First-principles data

| Crystal | Symmetry | Case | expt. | Functional | Result |
|---|---|---|---|---|---|
| wurtzite BP | - | - | BP (adamantine, F-43m): band gap = 2.0 eV (300 K) | HSE06 | calculated Eg 1.68 eV |
| Ni2PtGa3 | Cmmm | - | - | r2SCAN | magnetic moment per atom 0.00 Bohr magnetons per atom |
| B2 PtSc | - | - | - | a learned potential, on slabs that it relaxed and DFT didn't | average surface energy of the equilibrium crystal shape from slabs relaxed with a machine-learned potential rather than DFT 1.69 J m⁻²; surface area share of the dominant form in the equilibrium morphology (slabs relaxed by ML potential, not DFT) 75 %; flatness of the equilibrium crystal shape from slabs relaxed with a machine-learning potential rather than DFT 1; elongation of the equilibrium crystal shape from slabs relaxed with a machine-learned potential rather than DFT 1; ECS sphericity from MLFF-relaxed slabs without DFT relaxation 0.94 |
| NiAs-type SnPt(11-20) surface | - | - | - | r2SCAN | vacuum work function 4.64 eV |
| tetragonal Zn7Mg13Sb4O28F4(1 0 0) surface | I-42m, #121 | - | - | r2SCAN | γ_surf 1.39 J m⁻² |
| NiCuIn3 | P3m1 | - | - | r2SCAN+rVV10 | shear modulus 49 GPa; Young's modulus E 127 GPa |
| tetragonal Cu2Mg7O9 (copper magnesium oxide) | I4/mmm, #139 | - | - | HSE06 | mean atomic volume 9.4 A^3/atom |
| cubic Sn3Mg2Se7S | P2_13, #198 | copper at an interstitial site | - | r2SCAN+rVV10 | effective volume of one added copper atom 7.0 Å³; change in total magnetic moment of the cell on adding one Cu atom 0.00 Bohr magnetons |
| rhombohedral FrLuO2 (francium lutetium oxide) | R-3m, #166 | - | - | r2SCAN+rVV10 | magnetic moment per atom 0.00 Bohr magnetons per atom |
| tetragonal TlAlAs2 (thallium aluminum arsenide) | P-4m2, #115 | - | - | HSE06 | calculated Eg 0.47 eV |
| hexagonal Ni3SiBi2 | P6_3/mmc, #194 | - | - | r2SCAN | shear modulus 26 GPa; Young's modulus E 68 GPa |
| AuScO2 | P63/mmc | - | - | HSE06 | calculated Eg 3.01 eV |
| orthorhombic Bi2Mg16O19 (bismuth magnesium oxide) | Aem2, #39 | - | - | r2SCAN+U | magnetic moment per atom 0.00 Bohr magnetons per atom |
| monoclinic InGa3Se5 (indium gallium selenide) | C2, #5 | - | - | the study of doping limits (r2SCAN+rVV10, against HSE06's band edges) | n-type pinning energy below the CBM 1.11 eV |
| tetragonal PdInSb (palladium indium antimonide) | P4_2/mmc, #131 | - | - | r2SCAN | magnetic moment per atom 0.00 Bohr magnetons per atom |
| hexagonal TiB (titanium boride) | P6_3/mmc, #194 | - | TiB (Pnma): density = 4.565 g/cm³ (X-ray density), cohesive energy = 279 kcal/mol (298 K) | r2SCAN | density ρ 4.41 g cm⁻³; cohesive energy 6.24 eV per atom; D(EF) 0.428 per eV per atom |
| BaCoGeO | P4/nmm | - | - | r2SCAN+rVV10 | magnetic moment per atom 0.00 Bohr magnetons per atom |
| triclinic ErMo15C8 (erbium molybdenum carbide) | P1, #1 | - | - | r2SCAN | density ρ 9.24 g cm⁻³; decomposition energy ΔEd (compound minus competing phases) 44 meV atom⁻¹; D(EF) 0.51 per eV per atom |
| cubic LaPt3Se4 (lanthanum platinum selenide) | Pm-3n, #223 | - | - | LDA | ΔEf -0.77 eV per atom |
| tetragonal LiBaAl3N4 (lithium barium aluminum nitride) | P4_2/m, #84 | - | - | an estimate of Ce³⁺'s light (PBEsol ΔSCF and a learned potential's force constants, scaled to measurement) | estimated Ce³⁺ 5d→4f emission energy 2.20 eV |
| orthorhombic Ca-Ni-Cu compound Ca2NiCu2 | Cmcm, #63 | - | - | r2SCAN | magnetic moment per atom 0.00 Bohr magnetons per atom |
| monoclinic Cu24As7PoS31I | Cm, #8 | - | - | r2SCANh | mean atomic volume 18.6 A^3/atom |
| rhombohedral Ce2Os3Si (cerium osmium silicide) | R-3m, #166 | - | - | r2SCAN | mean atomic volume 17.6 A^3/atom |
| rhombohedral YScO3 (yttrium scandium oxide) | R-3, #148 | - | - | r2SCAN | shear modulus 73 GPa; Young's modulus E 191 GPa |